Computed values

According to HSE06@PBE, HfSi2N4 (space group P21/m) has a computed E_g (direct) of 3.608 eV.
According to rev-vdW-DF2, Mo4Te7S (space group Cm) has a computed E_g (direct) of 0.804 eV.
At the HSE06@PBE level, wurtzite BP (under 5 GPa pressure) shows a computed E_g (direct) of 3.611 eV. In the lab, BP (F-43m) shows a smallest direct gap of 4.25 eV (film, photo- and electroreflectance).
According to HSE06@PBE, In6Se5S (space group Cm) has a computed E_g (direct) of 1.091 eV.
At the PBE+D4 level, RbKBi2O4 (space group C2) shows a computed E_g (direct) of 1.749 eV.
According to LDA, ZnCr2O4 (space group I41/amd) (+0.75% biaxial strain in the (001) plane) has a computed E_g (direct) of 1.052 eV.
At the PBE level, tetragonal rutile SnO2 (+1% equibiaxial strain in (001)) shows a computed E_g (direct) of 0.559 eV. Experimentally, unstrained SnO2 (P42/mnm) has a band gap of 3.5 eV (approximate).
According to HSE06@PBE, LiNaTa2O6 (space group P4/mmm) has a computed E_g (direct) of 4.190 eV.
At the PBEsol level, Sc4GaN5 (space group R3m) (in the In4GaN5 lattice) shows a computed E_g (direct) of 2.092 eV.
According to PBE0, cubic PbZrO3 (space group Pm-3m) has a computed E_g (direct) of 4.159 eV.
According to PBE+D3(BJ), W2S3Se (space group P-6m2) has a computed E_g (direct) of 1.115 eV.
According to HSE06, ScAl2BN4 (space group Pm) has a computed E_g (direct) of 3.926 eV.
According to PBE, SnSi2O6 (space group C222) (under 3 GPa pressure) has a computed E_g (direct) of 3.441 eV.
According to HSE06, SrPbTi2O6 (space group P4mm) (in the CaPbTi2O6 lattice) has a computed E_g (direct) of 3.702 eV.
According to PBE0, Sc2Ti2O7 (space group C2/m) has a computed E_g (direct) of 6.252 eV.
According to HSE06@PBE, perovskite KTaO3 has a computed E_g (direct) of 4.535 eV. Experiment gives it a smallest direct gap of 4.15 eV (295 K, spectroscopic ellipsometry).